Calculated properties

Within DD-RSH-CAM, triclinic C22H15F2O6P (P1) is found to have a theoretical E_gap of 6.4 eV.

cubic MgCr5O8 (F-43m) was studied in r²SCAN-L, where its theoretical E_gap equals 0.0 eV.

In the lab, unstrained SrCuO2 (phase not stated) shows an optical gap of 1.8 eV (charge-transfer gap). Within HISS, infinite-layer SrCuO2 (uniaxial strain ∥ [001]: -0.75%) is found to have a theoretical E_gap of 0.0 eV.

Within PBEsol, rhombohedral LaFCl2 (R3m) (uniaxial ε_[1-100] = +1.5%, ε⊥ = 0) is found to have a theoretical E_gap of 4.1 eV.

monoclinic CoI3 (C2/m) was studied in SCAN0, where its theoretical E_gap equals 2.6 eV.

Within HSEsol+SOC, monoclinic Nb2NiBi (P21/m) is found to have a theoretical E_gap of 0.0 eV.

Within r²SCAN, tetragonal V2Cr3 (I4/mmm) ((001) biaxial strain, ε∥ = -3%, ε⊥ = 0) is found to have a theoretical E_gap of 0.0 eV.

Within HISS, tetragonal Pt5SnP (P4/mmm) is found to have a theoretical E_gap of 0.0 eV.

Within r²SCAN+rVV10, trigonal FeMnCo2Pt8 (P-31m) is found to have a theoretical E_gap of 0.0 eV.

In the lab, TeO3 (R-3c) shows a band gap of 3.25 eV (VF3-type rhombohedral (phase I, beta-TeO3), powder). Within HSE06, β-TeO3 is found to have a theoretical E_gap of 2.9 eV.

C13H9NSe (P212121) was studied in HISS, where its theoretical E_gap equals 3.5 eV.

hexagonal Mo4CuGeC2 (P-6m2) (at the lattice parameters of Mo4AuGeC2) was studied in HSE06, where its theoretical E_gap equals 0.0 eV.